{"compound": "Na₃Ca₃AsSb₂", "space_group": "No. 189", "method": "PBEsol", "remark": "doubtful", "relative permittivity εr (electronic contribution, averaged over directions)": 9.741, "long-wavelength refractive index n∞ averaged over polarisation directions": 3.121}
{"compound": "Zr₂VMo", "space_group": "No. 225", "method": "r²SCAN", "remark": "not the ground state", "volume [Å3/atom]": 18.9}
{"compound": "CsRbCaCl₄", "space_group": "No. 107", "system": "-2.4% (001) biaxial strain", "method": "r²SCAN", "computed VBM–CBM gap [eV]": 5.78}
{"compound": "Cd₃Hg₂Zn₂S₇", "space_group": "No. 160", "method": "PBEsol", "remark": "without LO-TO splitting", "ω_max(Γ) [cm⁻¹]": 325}
{"compound": "CoSi", "space_group": "No. 62", "system": "+1% [010] uniaxial strain", "method": "r²SCAN", "remark": "without LO-TO splitting", "ω_max(Γ) [cm⁻¹]": 462, "expt.": "unstrained CoSi (B20 cubic, P213): highest zone-centre phonon 423.4 cm⁻¹ (single crystal, 40 K, inelastic neutron scattering)"}
{"compound": "LaSrMgIn", "space_group": "No. 216", "method": "PBEsol", "remark": "without LO-TO splitting", "ω_max(Γ) [cm⁻¹]": 176}
{"compound": "Cs₂NaRhI₄Br₂", "space_group": "No. 12", "method": "HSE06", "computed VBM–CBM gap [eV]": 2.27}
{"compound": "Rb4SeS5", "space_group": "Cm", "method": "PBEsol", "remark": "without LO-TO splitting", "ω_max(Γ) [cm⁻¹]": 445}
{"compound": "Y₃Fe₂Hg", "space_group": "No. 123", "method": "PBEsol", "remark": "not the ground state", "magnetic moment [μ_B/atom]": 0.42}
{"compound": "AlB₃P₂As₂", "space_group": "No. 35", "method": "PBEsol", "lowest Γ-point phonon frequency excluding acoustic modes (imaginary reported as negative) [cm⁻¹]": 143.8}
{"compound": "BeTe", "space_group": "P42/mnm", "system": "at 1 GPa", "method": "r²SCAN", "a-axis lattice constant [angstrom]": 6.843, "c [angstrom]": 3.999, "mass density [g cm⁻³]": 4.846, "mean NN distance [angstrom]": 2.416, "shortest bond length from Te to its first coordination sphere [angstrom]": 2.416, "longest Te bond length in the first coordination shell [angstrom]": 2.467, "expt.": "BeTe (zincblende, F-43m) at ambient pressure: density 5.09 g/cm³ (calculated density)"}
{"compound": "MgZn3S2Se2", "space_group": "Pm", "method": "PET-MAD-S 1.6 (machine-learned potential)", "remark": "without LO-TO splitting", "ω_max(Γ) [cm⁻¹]": 349}
{"compound": "Ti₃Pd₅", "space_group": "No. 123", "method": "LDA", "remark": "doubtful: it includes the strain energy of another functional's geometry", "ΔHf [eV atom⁻¹]": -0.64}
{"compound": "Ta₂NiAl₃", "space_group": "No. 194", "system": "under 10 GPa", "method": "r²SCAN", "electron-phonon resistivity at 300 K [micro-ohm cm]": 14.4}
{"compound": "Mg₂HgN₂", "space_group": "No. 139", "method": "PBEsol", "remark": "without LO-TO splitting", "ω_max(Γ) [cm⁻¹]": 634}
{"compound": "NiAs-type TiAs", "space_group": "P63/mmc", "system": "at 8 GPa", "method": "r²SCAN", "a-axis lattice constant [angstrom]": 3.586, "c [angstrom]": 5.976, "mass density [g cm⁻³]": 6.128, "mean NN distance [angstrom]": 2.553, "shortest bond length from As to its first coordination sphere [angstrom]": 2.553, "longest As bond length in the first coordination shell [angstrom]": 2.553, "expt.": "TiAs (β, NiAs type, P63/mmc) at ambient pressure: a = 3.64, c = 6.15 Å"}
{"compound": "Cu₃Si", "space_group": "No. 65", "method": "BEEF-vdW", "electronic DOS in a window of about ±0.2 eV centered on the Fermi energy [states/eV per atom]": 0.274, "Fermi-surface average of vF [10⁵ m/s]": 9.307}
{"compound": "double perovskite Sr₂AlTaO₆", "method": "HSE06+BSE", "ground-state direct-exciton binding energy [eV]": 0.734, "refractive index at λ = 589 nm from the Bethe–Salpeter equation": 2.122}
{"compound": "LuTaO₄", "space_group": "No. 13", "system": "+2.4% [010] uniaxial strain, lateral dimensions fixed", "method": "HSE06+BSE", "remark": "doubtful", "ground-state direct-exciton binding energy [eV]": 1.069, "energy of the first bright exciton [eV]": 5.158, "refractive index at λ = 589 nm from the Bethe–Salpeter equation": 2.174}
{"compound": "ordered Si₀.₅Ge₀.₅", "space_group": "No. 166", "system": "under biaxial strain of +3% in the (11-20) plane, other dimensions fixed", "method": "Tersoff (force field)", "remark": "without LO-TO splitting", "ω_max(Γ) [cm⁻¹]": 475, "expt.": "Si0.5Ge0.5 (diamond-type random alloy, Fd-3m): highest zone-centre phonon 490 cm⁻¹ (film, 300 K, Raman scattering)"}
{"compound": "Ta₄SbC₂As", "space_group": "No. 187", "method": "HSE06", "volume [Å3/atom]": 14.8}
{"compound": "CuIn₄Sb₄S", "space_group": "No. 160", "method": "PET-OMat-S (machine-learned potential)", "lowest Γ-point phonon frequency excluding acoustic modes (imaginary reported as negative) [cm⁻¹]": -101.0}
{"compound": "K₂H₆SiO₆", "space_group": "No. 148", "method": "PBEsol", "volume [Å3/atom]": 9.0}
{"compound": "TiW2Ru", "space_group": "Immm", "method": "AM05", "electronic DOS in a window of about ±0.2 eV centered on the Fermi energy [states/eV per atom]": 0.597, "Fermi-surface average of vF [10⁵ m/s]": 5.382}
{"compound": "Ga₄AlBN₆", "space_group": "No. 146", "system": "+2% [0001] uniaxial strain, lateral dimensions fixed", "method": "PBEsol", "lowest Γ-point phonon frequency excluding acoustic modes (imaginary reported as negative) [cm⁻¹]": 158.4, "relative permittivity εr (electronic contribution, averaged over directions)": 5.682, "long-wavelength refractive index n∞ averaged over polarisation directions": 2.384, "Δn (ne − no)": 0.093}
{"compound": "Ta₃TiC₂", "space_group": "No. 6", "method": "HSE06", "electronic DOS in a window of about ±0.2 eV centered on the Fermi energy [states/eV per atom]": 0.412}
{"compound": "Hf₂RhZn", "space_group": "No. 225", "method": "BLYP", "computed VBM–CBM gap [eV]": 0.00}
{"compound": "Cu₂In", "space_group": "No. 63", "system": "+0.5% (001) biaxial strain", "method": "PBEsol+D3(BJ)", "volume [Å3/atom]": 14.1}
{"compound": "Ba₂ZnSeO₆", "space_group": "No. 225", "method": "vdW-DF3-opt1", "volume [Å3/atom]": 12.7}
{"compound": "Fr₂AsOClF₄", "space_group": "No. 107", "method": "r²SCAN", "mass density [g cm⁻³]": 4.969, "mean NN distance [angstrom]": 2.185, "a-axis lattice constant [angstrom]": 6.891}
{"compound": "NaCuHgGeSSe₃", "space_group": "No. 1", "method": "SevenNet-0 (machine-learned potential)", "remark": "without LO-TO splitting", "ω_max(Γ) [cm⁻¹]": 335}
{"compound": "ScBiO₃", "space_group": "No. 9", "system": "under biaxial strain of +3% in the (001) plane, other dimensions fixed", "method": "HSE06", "computed minimum direct band gap [eV]": 4.366, "E_strained − E_unstrained [meV/atom]": 14.56, "average of the two in-plane principal stresses (tension taken as positive) [GPa]": 5.285}